We ran r2SCAN with independent particles and HSE06's gap, where absorption reaches 1 per μm on ZnCr2Se4 (space group Fd-3m) (on the r2SCAN structure) (remark: by direct transitions alone, 0.78 eV above the indirect gap) and found that its theoretical optical gap is 1.96 eV. Experimentally, it has a band gap of 1.3 eV (295 K, optical). We ran r2SCAN+rVV10 with independent particles and HSE06's gap, where absorption reaches 1 per μm on monoclinic In4P6S18 (space group #14) (on the r2SCAN+rVV10 structure) (remark: by direct transitions alone, 0.58 eV above the indirect gap) and found that its theoretical optical gap is 3.12 eV. We ran G0W0 and the Bethe-Salpeter equation, for the lowest exciton, which may be dark or indirect on orthorhombic thallium tetrathiophosphate (space group #62) (on the r2SCAN+rVV10 structure) and found that its theoretical optical gap is 2.91 eV. In experiments on it, the band gap is 2.0 eV (from S K emission and absorption edges, error 0.2 eV, X-ray emission and absorption). When α-BiB3O6 (space group C2) (on the r2SCAN structure) is calculated with r2SCAN with independent particles and G0W0's gap, where absorption reaches 1 per μm (remark: by direct transitions alone, 0.62 eV above the indirect gap), the theoretical optical gap is 7.00 eV. As measured, BiB3O6 (C2) has a band gap of 4.55 eV (single crystal). We ran r2SCAN+rVV10 with independent particles and r2SCAN+rVV10's gap, where absorption reaches 1 per μm on zinc-blende silver monoiodide (on the r2SCAN+rVV10 structure) and found that its theoretical optical gap is 1.78 eV. Experiment gives AgI (F-43m) a band gap of 2.8 eV (zincblende). We ran r2SCAN with independent particles and HSE06's gap, where absorption reaches 1 per μm on T′-Nd2CuO4 (space group I4/mmm) (on the r2SCAN structure) (remark: by direct transitions alone, 0.79 eV above the indirect gap; 4f levels left out) and found that its theoretical optical gap is 3.13 eV. When HoN (space group Fm-3m) (on the r2SCAN structure) is calculated with r2SCAN with independent particles and HSE06's gap, where absorption reaches 1 per μm (remark: by direct transitions alone, 0.46 eV above the indirect gap; 4f levels left out), the theoretical optical gap is 1.36 eV. Experiment gives HoN (Fm-3m) a smallest direct gap of 1.48 eV (film, optical spectroscopy). We ran G0W0 and the Wannier-Mott model, for the lowest exciton, which may be dark or indirect on chalcopyrite AgAlS2 (space group I-42d) (on the r2SCAN structure) (remark: with the binding by the Wannier–Mott model) and found that its theoretical optical gap is 3.35 eV. Measurements on it find a band gap of 3.13 eV (chalcopyrite). We ran r2SCAN+rVV10 with independent particles and HSE06's gap, where absorption reaches 1 per μm on BiCu3O2(SeO3)2Cl (space group Pmmn) (on the r2SCAN+rVV10 structure) (remark: by direct transitions alone, 0.25 eV above the indirect gap) and found that its theoretical optical gap is 3.52 eV. We ran G0W0 and the Wannier-Mott model, for the lowest exciton, which may be dark or indirect on CsGeI3 (space group R3m) (on the r2SCAN+rVV10 structure) (remark: with the binding by the Wannier–Mott model) and found that its theoretical optical gap is 1.41 eV. As measured, it has a band gap of 1.53 eV. When fangite (Tl3AsS4) (on the r2SCAN+rVV10 structure) is calculated with r2SCAN+rVV10 with independent particles and HSE06's gap, where absorption reaches 1 per μm, the theoretical optical gap is 2.57 eV. When it is measured, the band gap is 1.8 eV. We ran G0W0 and the Wannier-Mott model, for the lowest exciton, which may be dark or indirect on Mg2Si (space group Fm-3m) (on the r2SCAN structure) (remark: estimated for the indirect exciton, with the direct one at 2.67 eV, and with the binding by the Wannier–Mott model) and found that its theoretical optical gap is 0.76 eV. Experimentally, it has a band gap of 0.77 eV (extrapolated to 0 K).